Simulation summary

A (0001)-oriented film of Ir (about 13 Å thick, with Pd for the outermost Ir) was studied in TASK, where its N(E) within ~0.2 eV of EF equals 1.244 states/eV per atom.
Within DFT-PBEsol, the (001) surface of β-PbO2 (space group P42/mnm) (3.4 Å film) is found to have a calculated smallest direct gap of 1.169 eV.
Ba2MgS2I2 (space group I4/mmm) was studied in DFT-HSE06, where its calculated electronic band gap equals 3.25 eV.
Within DFT-HSE06, neutral antisite magnesium on the zinc sublattice (site 4 of 4) in MgZn2O3 (space group Amm2) (24-atom cell) is found to have a calculated widest DOS gap near the Fermi level EF of 3.076 eV and a calculated HOMO-LUMO gap of 3.076 eV. When MgZn2O3 (alloy, P63mc) is measured, the band gap is 3.99 eV (film, optical transmission).
CaYRh4Ge4 (space group P4/mmm) was studied in DFT-HSE06, where its N(E) within ~0.4 eV of EF equals 0.297 states/eV per atom.
Within GAM, Y2Cu3Al2 (space group C2/m) is found to have a N(E) within ~0.4 eV of EF of 0.613 states/eV per atom.
Within DFT-HSE06, a neutral oxygen vacancy defect in Ti3ZnO (space group Cmcm) (30-atom cell) is found to have a N(E) within ~0.4 eV of EF of 0.493 states/eV per atom.
Within DFT-PBEsol, Nb2Mn3Ge (space group P63/mmc) is found to have an elastic stiffness c13 of 148.3 GPa, an elastic stiffness c33 of 405.9 GPa, an elastic stiffness c44 of 92.89 GPa, a largest local magnetic moment (spin contribution) of 1.037 μB and a νH of 0.315.
Within OFR2, a neutral interstitial hydrogen atom in YWO4 (space group C2/c) (24-atom cell, from the pure elements) (remark: doubtful: it includes the strain energy of another functional's geometry) is found to have a defect formation energy of 0.24 eV.
Within DFT-r2SCAN, neutral antisite scandium on the cobalt sublattice in ScCo2 (space group Fd-3m) (24-atom cell, Sc-rich) is found to have a defect formation energy of 1.05 eV.
Within HISS, a (10-10)-oriented surface of CsK2At3 (space group P-3m1) (18.1 Å film) is found to have a calculated electronic band gap of 3.31 eV.
A (010)-oriented surface of ordered Mg0.4Cd0.6S0.2Te0.8 (space group Cm) (6.7 Å film) was studied in DFT-HSE06, where its calculated smallest direct gap equals 2.670 eV.
Within DFT-r2SCAN, Co5NiCu2 (space group Pmm2) is found to have a N(E) within ~0.4 eV of EF of 0.839 states/eV per atom, a spin polarization near the Fermi level of -66.09 % and a largest local magnetic moment (spin contribution) of 1.954 μB.
Within DFT-r2SCAN, InNbO3 (space group R-3) (remark: doubtful: it includes the strain energy of another functional's geometry) is found to have a ΔHf of -2.30 eV per atom.
Within DFT-PBEsol, a platinum substitutional on copper in Ti3Cu2Al (space group P4/mmm) (1 in 8) is found to have a N(E) within ~0.4 eV of EF of 1.039 states/eV per atom.
A (010)-oriented surface of Nb2Sn3 (space group Cmce) (10.1 Å film) was studied in DFT-PBEsol, where its N(E) within ~0.2 eV of EF equals 0.564 states/eV per atom.
Within DFT-r2SCAN, the (010) surface of ScPd (space group Cmcm) (9.8 Å film) is found to have an average nearest-neighbor distance ⟨dNN⟩ of 2.728 Å, a height difference between the highest and lowest nuclei in the film of 7.385 Å and a min. internuclear distance of 2.702 Å.
RbMgAgTe2 (space group I-4m2) was studied in DFT (LDA), where its electron band mass equals 0.15 m0.
SrSeO4 (space group I41/a) was studied in DFT-HSE06, where its average volume per atom equals 14.1 Å³/atom. Experimentally, SrSeO4 (P21/c) has a volume of 14.52 Å³/atom (diffraction).
La5RuSe4 (space group I4/m) was studied in DFT-r2SCAN, where its average volume per atom equals 28.8 Å³/atom.
A (101)-oriented film of Mg2HfZn3 (about 12 Å thick ({310} on the underlying cubic axes)) was studied in DFT-r2SCAN, where its calculated electronic band gap equals 0.00 eV.
A two-dimensional structure of ordered MoSe0.5Te1.5 (space group Pm) (3 layers) was studied in r²SCAN+rVV10+SOC (remark: doubtful), where its work function φ equals 4.54 eV.
A neutral titanium vacancy defect in Ti2TaGe2 (space group P4/mbm) (30-atom cell) was studied in vdW-DF, where its N(E) within ~0.4 eV of EF equals 0.587 states/eV per atom.
A (11-20)-oriented surface of SrRh2Zn (space group R-3m) (10.9 Å film) was studied in vdW-DF2, where its work function φ equals 3.49 eV.
A silicon substitutional on carbon (next to 4 Mo and 2 W) in ordered W0.5Mo0.5C (space group Imm2) (1 in 16) was studied in PET-OMAD-S (machine-learned potential), where its ΔE_sub equals 2.51 eV.
A neutral Al vacancy (4-fold site) in La2Zn5Al3 (space group P-4m2) (40-atom cell) was studied in DFT-PBEsol, where its N(E) within ~0.4 eV of EF equals 0.520 states/eV per atom.
Within DFT-HSE06, a (11-20)-oriented surface of Ti2InN (space group R-3m) (4.6 Å film) is found to have a calculated electronic band gap of 0.00 eV. Measurements on bulk Ti2InN (Cr2AlC type, P63/mmc) find a band gap of 0 eV (a metal, no gap).
Within optPBE-vdW, a (10-11)-oriented surface of U2PN2 (space group P-3m1) (8.7 Å film) (remark: doubtful: it includes the strain energy of another functional's geometry) is found to have a surface energy of 1.98 J m-2.
A bismuth substitutional on tungsten (site 1 of 3) in VW3N4 (space group Pmm2) (1 in 12) was studied in DFT-HSE06, where its ΔE_sub equals 5.11 eV.
A (100)-oriented surface of ordered CdS0.2Se0.8 (space group Immm) (5.9 Å film) was studied in DFT-r2SCAN, where its N(E) within ~0.2 eV of EF equals 0.283 states/eV per atom.
A (0001)-oriented surface of Ni3AuSb8 (space group R-3) (10.9 Å film) was studied in DFT-HSE06, where its N(E) within ~0.2 eV of EF equals 0.477 states/eV per atom.
Li substituting for Cu (next to 4 Cu, 4 Mg and 4 Pd) in Mg2Pd3Cu3 (space group Pmmm) (1 in 12) was studied in DFT-r2SCAN, where its ΔE_sub equals -0.18 eV.